Simulation summary

triclinic Pd7PtIn4 in No. 2
functional: r²SCAN
density of states N(E) averaged over approximately EF ± 0.4 eV: 0.319 states/eV per atom
highest phonon frequency at q = 0 for the cell used in the calculation: 192.7 cm⁻¹
ΔE_mix vs. C2/m Pd2In and C2/m Pt2In: 0.449 meV/atom

hexagonal LiSrP in No. 187
functional: RPA@r²SCAN
formation energy: -1.1 eV per atom

Sr2CuZn in R3m
functional: PET-OMat-S (machine-learned potential)
elastic stiffness c44: 11.34 GPa
Poisson's ratio νH in the Hill approximation: 0.258
longitudinal acoustic velocity (polycrystalline average): 2.971 km/s
isotropic aggregate VS: 1.698 km/s
θD from elastic constants: 175.6 K

trigonal Zr3TeSe5 in No. 157
functional: r²SCAN+D3(BJ)
ρ_calc: 5.507 g/cm3
mean NN distance: 2.706 Å
lattice parameter a: 6.616 Å
c-axis length: 6.333 Å
Zr-site bond length averaged over the 6 nearest neighbours: 2.725 Å

tetragonal ZrVCu2Ge4 in No. 99, fixed NbVCu2Ge4 cell
functional: HSE
theoretical band gap: 0.0 eV

rock-salt InP in Fm-3m, -1% biaxial strain in the (110) plane
functional: GFN1-xTB (tight binding)
remark: without LO-TO splitting
highest optical phonon frequency at Γ: 259 cm⁻¹
experiment: InP (F-43m): highest zone-centre phonon = 304 cm⁻¹ (at room temperature, by Raman scattering, on a single crystal)

AlB2N3 in P3m1, at 5 GPa
functional: GGA-PBEsol
softest optical mode frequency at q = 0 (negative if unstable): 233.8 cm⁻¹
isotropic average of the lattice thermal conductivity tensor at 300 K: 147.6 W m⁻¹ K⁻¹
lattice thermal conductivity perpendicular to the c axis at 300 K: 169.9 W m⁻¹ K⁻¹
κph ∥ c at 300 K: 102.8 W m⁻¹ K⁻¹
orientation-averaged phonon thermal conductivity at 300 K for isotopically pure material: 159.9 W m⁻¹ K⁻¹

monoclinic BiSb3O8 in No. 5
functional: GGA-PBEsol
V/N: 13 Å³ per atom

YRuGa5 in P4/mmm
functional: GGA-PBEsol
elastic stiffness c33: 169.8 GPa
elastic stiffness c44: 64.00 GPa
Poisson's ratio νH in the Hill approximation: 0.261
longitudinal acoustic velocity (polycrystalline average): 4.921 km/s
isotropic aggregate VS: 2.798 km/s
θD from elastic constants: 355.6 K

CoAlSb in F-43m
functional: optPBE-vdW
B0: 109 GPa

rhombohedral LaPd4Al3 in No. 166
functional: r²SCAN
softest optical mode frequency at q = 0 (negative if unstable): 77.00 cm⁻¹

hexagonal La2Cu2GeSn in No. 187
functional: SG4
formation energy: -0.6 eV per atom